| Crystal | Symmetry | System | Functional | Remark | Result | expt. |
|---|---|---|---|---|---|---|
| Au$_{3}$BiIn$_{2}$ | R$\bar{3}$m | - | r²SCAN | - | mean atomic volume 23.6 Å³ per atom | - |
| AsF$_{10}$NS$_{2}$ | P1 | - | r²SCAN+D4 | - | mean atomic volume 14.5 Å³ per atom | AsF10NS2 (Pbca): volume 15.87 Å³/atom (diffraction) |
| BaMn$_{2}$N$_{2}$ | P2$_{1}$/c | - | r²SCAN | - | largest atom-resolved magnetic moment 2.95 μB; μ_0M_s 0.00 T; FM stabilisation energy against the most favourable competing order -309 meV per magnetic atom | - |
| YFe2H3 | R-3m | double counting: fixed, kelvin: 600 | PBEsol+DMFT at 600 K with a fixed double counting | - | relative DMFT spectral weight of the magnetic ions at the poorer gap edge (taken as 0 for no gap or a gap set by a wide band) 0.0 %; average long-lived magnetic moment of the Fe atoms from DMFT 1.7 μB | - |
| manganese trifluoride | C2/c | - | HSE06 | - | calculated minimum vertical gap between the valence and conduction bands 2.37 eV; volumetric mass density 3.40 g/cm3 | density 3.701 g/cm³ (monoclinic, VF3 type, powder, 291 K, X-ray diffraction) |
| NaO$_{6}$Si$_{2}$V | C2/c | - | r²SCAN+U | - | shear modulus μ 75 GPa; E 188 GPa | - |
| SrCa2FeTe4Cl | I4/mcm, No. 140 | - | GGA-PBE | - | volumetric mass density 4.73 g/cm3; ΔE vs. competing phases 232 meV per atom; atomisation energy per atom 3.55 eV atom⁻¹ | - |
| PdTl5Pb2 | I4/m | - | GGA-PBEsol | - | mean atomic volume 27.1 Å³ per atom | - |
| Cl$_{3}$Li$_{5}$O | P6$_{3}$/mcm | - | r²SCAN | - | mean atomic volume 14.2 Å³ per atom | - |
| Hf$_{2}$Ni$_{3}$Si$_{8}$ | Amm2 | - | r²SCAN | - | mean atomic volume 14.3 Å³ per atom | - |
| CsPdO2 | Cmcm | - | r²SCAN | - | bulk modulus B 31 GPa | - |
| Cs$_{2}$MnO$_{4}$Rb | P2$_{1}$/m | - | r²SCAN+U | the crystal is unstable | energy cost of O$_{2}$ loss 5.70 eV per molecule | - |